First-principles data

TaTiMn (space group Imma); PET-OMat-S (machine-learned potential); volume 15.0 Å³ per atom
NiAs-type NbS (space group P63/mmc), -1.5% biaxial strain in the (10-10) plane; vdW-DF3-opt1; lowest optical phonon at the zone centre (negative if imaginary) 153.2 cm⁻¹
BaAlGaSe4 (space group Ama2), +1.5% uniaxial strain along [001]; DD-RSH-CAM; theoretical smallest direct gap 4.093 eV
ZrSnPt3Se10 (space group P3m1); rVV10; lowest optical phonon at the zone centre (negative if imaginary) 16.75 cm⁻¹
ZrRhNiGa (space group F-43m); r2SCAN-L; volume 15.1 Å³ per atom
ZrSi3CGe3 (space group Amm2); hybrid DFT (HSE06); lowest optical phonon at the zone centre (negative if imaginary) -100.4 cm⁻¹
LiHSe (space group Cc), -0.8% uniaxial strain along [001]; PET-OMat-S (machine-learned potential); lowest optical phonon at the zone centre (negative if imaginary) 76.76 cm⁻¹
CaPdNiP2 (space group I-4m2); PET-OMat-S (machine-learned potential); formation energy -0.82 eV per atom
IrRhPt10 (space group C2/m); r2SCAN+D3(BJ)-ATM; volume 15.0 Å³ per atom
PbMgSSe (space group R3m); DFT (PBEsol); elastic constant C13 45.91 GPa; elastic constant C33 103.4 GPa; elastic constant C44 41.35 GPa; Poisson's ratio (Hill average) 0.279; longitudinal speed of sound in a polycrystal 4.130 km/s; transverse speed of sound in a polycrystal 2.287 km/s
Ca3Al2Te6 (space group R3), -1% biaxial strain in the (0001) plane; DFT (PBEsol); energy relative to the unstrained cell 1.178 meV/atom; mean in-plane stress, positive in tension -0.527 GPa
LaAuSi (space group P63mc); MACE-MPA-0 (machine-learned potential) (remark: doubtful; without LO-TO splitting); highest zone-center phonon frequency 237 cm⁻¹
Cd3TeS2 (space group C2); DFT (PBEsol); density 6.052 g/cm³; mean distance to the nearest neighbour 2.580 Å; lattice constant a 20.59 Å; lattice constant b 4.213 Å; lattice constant c 7.121 Å; β of the conventional cell 110.0 °
RbPtO6I (space group P312), +1.6% biaxial strain in the (11-20) plane; vdW-DF; volume 18.5 Å³ per atom
orthorhombic LaInO3, -2.25% uniaxial strain along [100], other dimensions held; DFT (PBEsol) (remark: without LO-TO splitting); highest zone-center phonon frequency 619 cm⁻¹
Cs4AuCuAs2 (space group C2/m), -1.5% uniaxial strain along [100]; r2SCAN+rVV10; energy relative to the unstrained cell 0.496 meV/atom; uniaxial stress, positive in tension -0.308 GPa
Al6P4AsSb (space group P3m1); hybrid DFT (HSE06); volume 22.2 Å³ per atom
LaNiP (space group I41md); DFT-LDA; formation energy -1.23 eV per atom
AlAu3 (space group Pm-3m); hybrid DFT (HSE06); lowest optical phonon at the zone centre (negative if imaginary) 44.87 cm⁻¹
foordite SnNb2O6, -1.5% biaxial strain in the (001) plane; DD-PBE0; theoretical band gap 2.62 eV [observed: unstrained SnNb2O6 (C2/c): band gap = 2.3 eV]
HfTi2ZrN4 (space group P3m1), on the lattice of HfTi2MoN4; revTPSS; density of states within about 0.2 eV of the Fermi level 0.350 states/eV per atom
K3Na6As2P (space group Immm), -1.5% biaxial strain in the (010) plane; PET-OMat-S (machine-learned potential); energy relative to the unstrained cell 1.338 meV/atom; mean in-plane stress, positive in tension -0.570 GPa
In3Al3P2Sb4 (space group P3m1); DFT-LDA; formation energy -0.17 eV per atom
Pd5Sn (space group R32); MACE-MPA-0 (machine-learned potential); bulk modulus 148 GPa
AlZr6Sn (space group P-6m2); hybrid DFT (HSE06); theoretical band gap 0.00 eV
Ba2PdCuSb2 (space group P-6m2); DFT (r2SCAN); formation energy -0.95 eV per atom
rock-salt ZnO (space group Fm-3m), -0.5% uniaxial strain along [111]; DFT (PBEsol); volume 9.7 Å³ per atom [observed: unstrained ZnO (P63mc): volume = 11.90 Å³/atom (293 K, diffraction)]
PbO2 (space group I41/amd); DFT (PBEsol); density of states within about 0.2 eV of the Fermi level 0.526 states/eV per atom
Pb2ZnSnTe4 (space group P4mm); DFT (r2SCAN) (remark: without LO-TO splitting); highest zone-center phonon frequency 139 cm⁻¹
CuIn2AsSe2 (space group I-4m2), -3% biaxial strain in the (001) plane; B1WC; theoretical band gap 0.43 eV
TaTiN (space group P4/nmm); DFT (r2SCAN); density 10.67 g/cm³; mean distance to the nearest neighbour 2.214 Å; lattice constant a 3.062 Å; lattice constant c 8.059 Å; mean distance from the Ti site to its first shell of neighbours 2.256 Å
TaB (space group Cmcm), +1.6% biaxial strain in the (001) plane; HSEsol; density of states within about 0.2 eV of the Fermi level 0.193 states/eV per atom; mean Fermi velocity 7.194 10⁵ m/s; energy relative to the unstrained cell 11.22 meV/atom; mean in-plane stress, positive in tension 9.898 GPa